Computed values

Within GFN1-xTB (tight binding), SiSn in Imm2 (pressure: 1 GPa) is found to have a cell volume per atom of 28.2 Å3/atom.
Within DFT (r2SCAN), MgCd2Zn2O5 in R3m ((10-10)-plane biaxial strain: +2%) is found to have a cell volume per atom of 13.7 Å3/atom.
Within hybrid DFT (HSE06), Zn3Ga2 in P-3m1 is found to have a cell volume per atom of 18.2 Å3/atom.
Ca2MgPAs in Cmc21 ((010)-plane biaxial strain: +1.6%) was studied in DFT-PBEsol, where its cell volume per atom equals 24.4 Å3/atom.
Within DFT (r2SCAN), Fr2Na3ICl4 in Cm is found to have a cell volume per atom of 34.3 Å3/atom.
Within SOGGA11, Ba2SrS3 in Immm is found to have a cell volume per atom of 32.1 Å3/atom.
Within hybrid DFT (HSE06), Ba2LaNbO6 in I4/m is found to have a cell volume per atom of 16.0 Å3/atom. Experiment gives Ba2LaNbO6 (C2/m) a volume of 15.61 Å³/atom (300 K, diffraction).
YMnNiGe2 in F222 was studied in DFT (r2SCAN) (remark: doubtful), where its cell volume per atom equals 16.9 Å3/atom.
Within mBEEF, ZnTe in F-43m is found to have a cell volume per atom of 29.2 Å3/atom. Measurements on it find a volume of 28.22 Å³/atom (diffraction).
Hf3BN2 in Immm ((001)-plane biaxial strain: -0.75%) was studied in DFT (r2SCAN), where its cell volume per atom equals 12.2 Å3/atom.
Ca2Au2PSb in P3m1 was studied in WC, where its cell volume per atom equals 22.2 Å3/atom.
Lu2Al2GaN5 in R-3m was studied in DFT-PBEsol, where its cell volume per atom equals 10.5 Å3/atom.
SnSi2Ge2 in Cm was studied in PET-OMAD-S (machine-learned potential), where its cell volume per atom equals 23.6 Å3/atom.
Ta4AuIn3 in P4/mmm was studied in hybrid DFT (HSE06), where its cell volume per atom equals 18.8 Å3/atom.
Sr2YLaIr in P4/mmm was studied in DFT (r2SCAN), where its cell volume per atom equals 39.0 Å3/atom.
InGa3PAs3 in R3m (+1% uniaxial strain along [1-100]) was studied in CHGNet 0.3.0 (machine-learned potential), where its cell volume per atom equals 24.2 Å3/atom.